At the PBE level, Fe2AlB2 MAB phase (+1.6% (001) biaxial strain) shows a volume of 9.3 Å³/atom. In the lab, unstrained Fe2AlB2 (Cmmm) shows a volume of 9.28 Å³/atom (diffraction).

According to PBEsol, Hf4 O12 Sn1 Zn3 in Im-3 (+1.6% strain applied along the [110] axis) has a volume of 11.8 Å³/atom.

According to PBE, As1 Bi1 Ga1 In1 in Pmm2 has a bulk modulus of 41 GPa.

At the PBEsol level, Co3 Fe5 Ni2 in Cmmm (+2% (001) biaxial strain) shows a longest distance from Co to its first shell of neighbours of 2.616 Å and a strain normal to the (001) plane of -3.421 %.

At the PBEsol level, fluorite-type Al2Cu (-1.5% (001) biaxial strain) shows a calculated band gap of 0.00 eV. In the lab, unstrained Al2Cu (Al2Cu type, I4/mcm) shows a band gap of 0 eV (a metal, no gap).

According to SCAN, a sheet of In2SeS has a mean electron effective mass of 0.23 m_e.

At the r2SCAN level, PbCdH4 in P4/mmm (at 4 GPa) shows a calculated band gap of 0.00 eV.

According to PBE, CaMgCo2Al8 in Cmmm (+1% biaxial strain in the (001) plane) has a density of states within about 0.4 eV of the Fermi level of 0.293 states/eV per atom, an energy relative to the unstrained cell of 1.276 meV/atom and a mean in-plane stress, positive in tension of 1.269 GPa.

At the MACE-MPA-0+D3(BJ) (machine-learned potential) level, Hf1 O6 Sr2 Zr1 in C2/m shows a shear modulus (Hill average) of 83.49 GPa, a Young's modulus (Hill average) of 213.2 GPa and an energy relative to the Pmna structure of -0.710 meV/atom.

According to SevenNet-l3i5 (machine-learned potential), O6 Sn1 Sr2 Ti1 in Fm-3m has an energy relative to the P4/mmm structure of -8.53 meV/atom.

According to GFN1-xTB (tight binding), Mo3ReS8 in Imm2 (+1% biaxial strain in the (010) plane) (remark: doubtful: it relaxed to a cell whose proportions differ from the given one's by over 8%) has a volume of 18.0 Å³/atom.

At the LDA level, Hf1 Si4 V2 Zr1 in Pm shows a density of 6.889 g/cm³, a mean distance to the nearest neighbour of 2.468 Å, a lattice constant a of 5.003 Å, a lattice constant b of 3.654 Å, a lattice constant c of 6.382 Å and a β of the conventional cell of 90.15 °.

According to PBE+D3(BJ), Ag1 Cu2 La2 in P4/mbm (remark: doubtful) has a density of states within about 0.2 eV of the Fermi level of 0.696 states/eV per atom.

According to optB88-vdW, Pt1 Se2 Te2 Ti1 in Pm has a formation energy of -0.65 eV/atom.

At the r2SCAN level, N3 Sc2 Y1 in P-3m1 shows a mean electron effective mass of 0.22 m_e.

At the PBE level, Na5LiF6 in P-3m1 shows a volume of 12.3 Å³/atom.

At the PBE+D3(BJ) level, ordered Hf0.5Zr0.5Cl4 in P2 (+3% (001) biaxial strain) shows a volume of 28.8 Å³/atom.

At the PBE level, F6 In1 Li1 Tl2 in Fm-3m (+1% strain applied along the [001] axis) shows a calculated band gap of 4.06 eV.

At the PBEsol level, a sheet of W2Mo2S5Se3 (+1.2% uniaxial strain in its plane, at right angles to a shortest lattice vector) shows a mean electron effective mass of 0.42 m_e.

At the r2SCAN+D3(BJ) level, CsSnI2Br perovskite in P4/mmm shows a mean electron effective mass of 0.07 m_e.

At the B3LYP level, GeSi3 in P-4m2 shows a calculated band gap of 1.67 eV.

According to HSE06@PBE, ordered Sn0.25Si0.75O2 in P2/m (+0.75% strain applied along the [001] axis) has a calculated smallest direct gap of 4.950 eV.

According to PBE, Cu2 Ir1 in I4/mmm has a density of states within about 0.2 eV of the Fermi level of 0.896 states/eV per atom and a mean Fermi velocity of 3.747 10⁵ m/s.

According to r2SCAN, LaScO3 in P3m1 (at 4 GPa) has a change in volume of -3.037 %.

According to PBE, C1 S1 Sc2 in P3m1 has a volume of 20.0 Å³/atom.

At the LDA level, C5 Pb1 Si4 in R3m shows a calculated band gap of 0.41 eV.

At the PBEsol level, manganese dioxide in Pa-3 (AFM, alternating (001) planes) shows a largest spin moment on one atom of 2.490 μB and an energy relative to the ferromagnetic start of -177.0 meV per Mn atom. When MnO2 (P42/mnm) is measured, the ordered moment is 2.34 μB (for Mn).

According to MACE-MPA-0 (machine-learned potential), BST50 in Amm2 (+1.2% [010]/[001] shear strain) has an energy relative to the unstrained cell of 0.125 meV/atom and a shear stress of 0.267 GPa.

According to HSE06, Cd3 Hg2 S2 Te3 in Cm (+3% biaxial (001) strain at constant perpendicular cell length) (remark: doubtful: it includes the strain energy of another functional's geometry) has an energy relative to the unstrained cell of -21.75 meV/atom.

According to PBE, TaNb3N4 in P-6m2 (+1.5% biaxial strain in the (0001) plane, other dimensions held) has a mean distance to the nearest neighbour of 2.253 Å, a shortest distance from Ta to its first shell of neighbours of 2.251 Å and a longest distance from Ta to its first shell of neighbours of 2.251 Å.

At the r2SCAN+D3(BJ) level, ordered AlSe0.75S0.25 in P3m1 shows a mean electron effective mass of 0.49 m_e.

At the PET-OMat-S (machine-learned potential) level, Hg2 Pb3 S3 Se2 in R3m shows a formation energy of -0.30 eV/atom.